1. F<sub>3</sub>ORbV in Pbam: r2SCAN+U cell volume per atom 16.1 Å3/atom; vs observed: volume = 15.86 Å³/atom (93 K, diffraction)
2. La3Ni2Pd2Si4 in Immm: DFT (r2SCAN) cell volume per atom 19.5 Å3/atom
3. C<sub>21</sub>H<sub>14</sub>N<sub>2</sub>O<sub>2</sub> in P-1: r2SCAN+rVV10 cell volume per atom 9.6 Å3/atom
4. AsNbO<sub>5</sub> in Pna2<sub>1</sub>: DFT (r2SCAN) cell volume per atom 15.3 Å3/atom
5. BrCeN in P4/nmm: r2SCAN+rVV10 cell volume per atom 20.6 Å3/atom
6. Co<sub>2</sub>Si<sub>2</sub>Tm in I4/mmm: DFT (r2SCAN) cell volume per atom 14.1 Å3/atom
7. Ag<sub>2</sub>BaCa<sub>2</sub> in I4/mmm: DFT (r2SCAN) cell volume per atom 33.5 Å3/atom
8. Hf<sub>2</sub>NiSb in P2<sub>1</sub>/m: DFT (r2SCAN) cell volume per atom 19.2 Å3/atom
9. GeInPdPt<sub>4</sub> in P4/mmm: DFT (r2SCAN) cell volume per atom 16.3 Å3/atom
10. NaTiP2O7 in P21/c: r2SCAN+U cell volume per atom 12.4 Å3/atom
11. Ba<sub>2</sub>InNRh in P4/mmm: r2SCAN+rVV10 cell volume per atom 26.4 Å3/atom
12. BFe<sub>2</sub>MgO<sub>5</sub> in Pbam: r2SCAN+U cell volume per atom 9.8 Å3/atom
13. Au<sub>2</sub>Cu<sub>3</sub>La in P6/mmm: DFT (r2SCAN) cell volume per atom 17.9 Å3/atom
14. K<sub>3</sub>O<sub>7</sub>Pu<sub>2</sub> in Cmc2<sub>1</sub>: r2SCAN+U cell volume per atom 16.6 Å3/atom
15. Ca<sub>2</sub>Cu<sub>3</sub>Ge<sub>4</sub>Ir in P-4m2: DFT (r2SCAN) cell volume per atom 17.4 Å3/atom
16. Mn<sub>3</sub>Nb<sub>2</sub>Pt in R-3m: DFT (r2SCAN) cell volume per atom 15.3 Å3/atom